Simulation summary

| compound | space group | system | measured | theory | remark | ω_max(Γ) [cm⁻¹] |
|---|---|---|---|---|---|---|
| trigonal strontium cobalt phosphide (SrCo2P2) | No. 154 | - | - | DFT (PBEsol) | without LO-TO splitting | 455 |
| orthorhombic tantalum tungsten nitride (TaWN2) | No. 36 | - | - | DFT (PBEsol) | without LO-TO splitting | 601 |
| tetragonal BiRbFr2H2F4 | No. 139 | - | - | r2SCAN+D3(BJ) | without LO-TO splitting | 1296 |
| tetragonal Ir-Cu-Al compound IrCuAl6 | No. 123 | - | - | DFT (PBEsol) | without LO-TO splitting | 372 |
| CsLiCdO2 | C2/m | - | - | DFT (PBEsol) | without LO-TO splitting | 489 |
| V2CGa | R-3m | - | - | hybrid DFT (HSE06) | without LO-TO splitting | 727 |
| monoclinic VTaMgO2F8 | No. 8 | - | - | PET-OMat-S+D3(BJ) (machine-learned potential) | without LO-TO splitting | 1074 |
| Sr2CdSb2 | Cmc21 | - | - | PET-MAD-S 1.6 (machine-learned potential) | without LO-TO splitting | 159 |
| monoclinic tin(IV) hydride (SnH4) | No. 15 | - | - | optPBE-vdW | without LO-TO splitting | 1878 |
| orthorhombic zirconium titanium carbide (ZrTiC2) | No. 59 | - | - | DFT (PBEsol) | without LO-TO splitting | 665 |
| rhombohedral In5N2P2As | No. 160 | +2.4% biaxial strain in the (0001) plane | - | DFT (PBEsol) | without LO-TO splitting | 504 |
| orthorhombic Ag2GeSe2Te | No. 44 | - | - | DFT (r2SCAN) | without LO-TO splitting | 282 |
| trigonal Y-Zn-Mg compound Y2Zn6Mg | No. 164 | - | - | DFT (PBEsol) | without LO-TO splitting | 299 |
| tetragonal cesium tetrabromopalladate (Cs2PdBr4) | No. 139 | - | - | DFT (r2SCAN) | without LO-TO splitting | 240 |
| cubic Al-La-Y compound Al4LaY | No. 216 | - | - | DFT (PBEsol) | without LO-TO splitting | 362 |
| tetragonal Li2K2SeTe | No. 99 | +2.4% uniaxial strain along [110], other dimensions held | - | DFT (LDA) | without LO-TO splitting | 353 |
| orthorhombic B3NP2 | No. 44 | - | - | DFT (PBEsol) | without LO-TO splitting | 973 |
| TiCo2Pt | P4/mmm | - | - | EAM (force field) | doubtful: it relaxed to a cell whose proportions differ from the given one's by over 8%; without LO-TO splitting | 306 |
| RhAl3 | P63/mmc | - | - | DFT (PBEsol) | without LO-TO splitting | 387 |
| YScCu2O2Te2 | P4mm | - | - | DFT (PBEsol) | without LO-TO splitting | 502 |
| ZnHg4Te5 | R3m | - | - | DFT (PBEsol) | without LO-TO splitting | 177 |
| tetragonal V-Pd compound V3Pd2 | No. 139 | - | - | DFT (r2SCAN) | without LO-TO splitting | 328 |
| orthorhombic black elemental phosphorus | - | - | highest zone-centre phonon 467 cm⁻¹ (orthorhombic A17 black phosphorus, Raman) | HSE06+D3(BJ) | without LO-TO splitting | 494 |
| monoclinic barium lanthanum zirconium oxide (Ba2LaZrO6) | No. 12 | - | - | MACE-MPA-0 (machine-learned potential) | without LO-TO splitting | 626 |